Simulation summary

formula & symmetry & system & observed & method & remark & result \\
\hline
niobium nickel boride (NbNiB4) & Cmmm, orthorhombic & on the lattice of ZrNiB4 & - & DFT (r2SCAN) & - & density of states within about 0.4 eV of the Fermi level 0.389 states/eV per atom \\
O4 Si1 Sn1 & P2/c, monoclinic & - & - & hybrid DFT (HSE06) & - & calculated band gap 4.62 eV \\
S1 Te1 Zn2 & P3m1, trigonal & - & - & CHGNet 0.3.0 (machine-learned potential) & without LO-TO splitting & highest zone-center phonon frequency 263 cm⁻¹ \\
coloradoite (HgTe) & - & -1.5% biaxial strain in the (001) plane & unstrained HgTe (F-43m): volume = 33.70 Å³/atom (diffraction) & MACE-MPA-0 (machine-learned potential) & - & volume 36.7 Å³ per atom \\